r2SCAN+U predicts that RhVO4 (rhodium vanadate) (P21212) has a magnetisation of 0.00 T. r²SCAN predicts that BeGeO3 (Aem2) has a volume of 11.4 Å³ per atom. r2SCAN, for the best-conducting or the mean polarisation gives LiGa2 (P6222) an energy of the lowest plasmon for the best-conducting or the mean polarisation of 13.60 eV. r2SCAN+U predicts that Ni6PtO8 (Fm-3m) has a formation energy of -1.12 eV per atom. r2SCAN+rVV10 predicts that ordered BiTe0.5Se0.5 (R-3m) has a bulk modulus of 57 GPa. DD-RSH-CAM with spin-orbit coupling predicts that Ba3Zn7O10 (Cmc21) has a calculated excess of the least direct gap over the band gap by DD-RSH-CAM of 0.00 eV. r2SCANh gives BaSrZr2S6 (Pmc21) a volume of 24.4 Å³ per atom. r²SCAN gives TiSiC2 (P3m1) a volume of 10.4 Å³ per atom. r2SCAN+U predicts that BaCu2O2 (I41/amd) has a shear modulus of 23 GPa and a Young's modulus of 63 GPa. r²SCAN predicts that ScBe2C2 (P-3m1) has a resistivity at 300 K of a square wire 8 nm wide in r2SCAN of 22.0 μΩ cm. DD-RSH-CAM predicts that TiO2 (titania) (Fd-3m) has a calculated band gap of 8.01 eV. In experiments on TiO2 (anatase, I41/amd), the band gap is 3.2 eV (bulk value). r2SCAN+rVV10 gives Sr3GeO (Pnma) a volume of 25.4 Å³ per atom. Experimentally, it has a volume of 25.73 Å³/atom (diffraction). r2SCAN+rVV10 gives CaPb4Te5 (I4/mmm) a density of 7.39 g/cm³, an energy above competing phases of 6 meV/atom and a cohesive energy of 3.48 eV/atom. rev-vdW-DF2 predicts that RbInTe2 (I4/mcm) has a net magnetic moment of 0.00 μB per atom. r²SCAN predicts that La2ZnSnO6 (P21/c) has a bulk modulus of 155 GPa. r²SCAN gives LaSnSbO6 (P312) (temperature: 300, grain: 20) a lattice thermal conductivity along c at 300 K by the Boltzmann equation in r2SCAN of 6.58 W/(m K). r²SCAN predicts that BaNb2O6 (barium metaniobate) (P4/mmm) has a density of 5.45 g/cm³ and a cohesive energy of 6.60 eV/atom. When BaNb2O6 (orthorhombic) is measured, the density is 5.44 g/cm³ (298 K). vdW-DF3-opt2 gives K4Bi2O (I4/mmm) a density of 4.92 g/cm³, an energy above competing phases of 112 meV/atom and a states at Fermi level of 0.13 per eV per atom. r2SCAN+rVV10 predicts that Li2La3Se4 (R-3m) has a volume of 24.8 Å³ per atom. r²SCAN predicts that Sc3HfIr8Al4 (Pm-3m) has a shear modulus of 49 GPa and a Young's modulus of 136 GPa. r²SCAN gives ZrNF (zirconium nitride fluoride) (Pmmn) a density of 5.28 g/cm³, an energy above competing phases of 88 meV/atom and a cohesive energy of 6.52 eV/atom. r2SCAN+U predicts that VWO5 (Pmn21) has a shear modulus of 57 GPa and a Young's modulus of 148 GPa. r²SCAN predicts that K2SnSi3O9·H2O(10-2) surface (P21/c) has a surface energy of 1.08 J/m². r²SCAN gives BaMn2OTe2 (Imm2) a net magnetic moment of 0.00 μB per atom.